DFT (r2SCAN) gives α-Hg (#166) a volume per atom of 26.9 Å3/atom. When it is measured, the volume is 23.35 Å³/atom (diffraction).
DFT (PBE) gives LaScO₃ (#156) a volume per atom of 14.1 Å3/atom. Measurements on LaScO3 (Pnma) find a volume of 13.31 Å³/atom (diffraction).
revPBE predicts that ordered Zr₀.₂₅Ti₀.₇₅O₂ (#8) (-3% biaxial strain in the (100) plane, other dimensions held) has a theoretical band gap of 3.01 eV.
MACE-MPA-0 (machine-learned potential) gives vacancy-ordered double perovskite Rb₂PtBr₆ (#225) (on the lattice of Rb2SeBr6) a bulk modulus B of 12 GPa.
PET-OMAD-S (machine-learned potential) gives Ta₃Ge₅ (#123) a second-order elastic constant C11 of 108.6 GPa, a second-order elastic constant C12 of 199.7 GPa, a second-order elastic constant C13 of 132.8 GPa, a second-order elastic constant C33 of 198.0 GPa and a second-order elastic constant C44 of 52.01 GPa.
DFT (PBEsol) gives CoAg₂Cu (#10) (-0.8% biaxial strain in the (010) plane) a theoretical band gap of 0.00 eV.
PET-OMAD-S (machine-learned potential) gives GeSiN2O (P21) (+2% uniaxial strain along [010]) a volume per atom of 13.1 Å3/atom.
GW (G0W0 from PBEsol) predicts that ordered Al₀.₇₅Ga₀.₂₅N (#221) (+0.75% biaxial strain in the (001) plane) has a theoretical band gap of 3.25 eV. In experiments on Al0.75Ga0.25N (alloy, wurtzite, P63mc), the band gap is 5.25 eV (film, 300 K, deep-UV photoluminescence).
DFT (r2SCAN) predicts that Ga₃Te (#225) has a D(E) averaged from about 0.2 eV below to about 0.2 eV above EF of 0.524 states/eV per atom.
DFT (PBE) gives KNaH₂S₂ (#6) (-0.5% biaxial strain in the (001) plane) (remark: without LO-TO splitting) a maximum zone-center phonon frequency (no LO-TO splitting) of 2570 1/cm.
PBE0@PBE predicts that CdSnS₂ (#160) (+0.75% uniaxial strain along [1-100]) has a theoretical band gap of 1.16 eV.
GLLB-SC predicts that SiZrO₄ (#119) (-3.6% biaxial strain in the (001) plane) has a theoretical minimum direct band gap of 5.964 eV.
PET-OMat-S (machine-learned potential) gives Rh3Te8 (R-3) a volume per atom of 25.2 Å3/atom.
DFT (PBE) predicts that Cd2ZnS2Se (P3m1) (+0.75% biaxial strain in the (0001) plane) has a hole eff. mass (directional harmonic avg.) of 0.322 mₑ.
PET-MAD-S 1.6 (machine-learned potential) predicts that TiWCB (#160) has a second-order elastic constant C44 of 193.2 GPa, a ν (Hill average) of 0.231, a polycrystalline longitudinal sound velocity of 6.819 km s⁻¹, a speed of sound (shear waves, polycrystal) of 4.033 km s⁻¹ and a θD^el of 604.1 K.
mBJ gives YNbO₄ (#65) a CBM effective mass of 1.02 mₑ.
rigid-ion Morse (force field) predicts that ordered Zr₀.₅Ti₀.₅O₂ (#8) (-0.8% uniaxial strain along [010]) has a volume per atom of 13.7 Å3/atom.
SCAN gives ZrMoGeSi₃ (#38) (remark: doubtful: it includes the strain energy of another functional's geometry) an E_f of -0.28 eV per atom.
DFT (PBEsol) predicts that ordered W₀.₂₅Mo₀.₇₅ (#51) (+3.6% uniaxial strain along [001], other dimensions held) has an average nearest-neighbor distance ⟨dNN⟩ of 2.716 Å, a shortest W–X distance (X in the first shell) of 2.716 Å and a maximum first-shell W–neighbour separation r_max of 2.782 Å.
DFT (PBE) predicts that Sr2TiRuO6 (P4/mmm) (at 6 GPa) has a lattice parameter along the a axis of 3.886 Å, a cell length c of 7.850 Å, a ρ of 5.885 g/cc, an average nearest-neighbor distance ⟨dNN⟩ of 2.098 Å, a shortest Sr–X distance (X in the first shell) of 2.736 Å and a maximum first-shell Sr–neighbour separation r_max of 2.788 Å.
DFT (PBEsol) gives TiSiO₄ (#65) (-1.5% biaxial strain in the (001) plane) a lattice parameter along the a axis of 6.145 Å, a lattice constant b of 6.200 Å, a cell length c of 2.812 Å, a ρ of 4.339 g/cc, an average nearest-neighbor distance ⟨dNN⟩ of 1.811 Å and a shortest O–X distance (X in the first shell) of 1.777 Å.
GW (G0W0 from PBE) predicts that HfSSe (P3m1) (+1.5% shear strain between [1-100] and [11-20]) has a theoretical band gap of 1.20 eV.
PET-OMat-S (machine-learned potential) gives VAl₃O₆ (#146) (-1% biaxial strain in the (0001) plane) a volume per atom of 9.1 Å3/atom.
DFT (PBEsol) gives ordered Al₀.₅In₀.₅N (#160) an E_f of -0.65 eV per atom.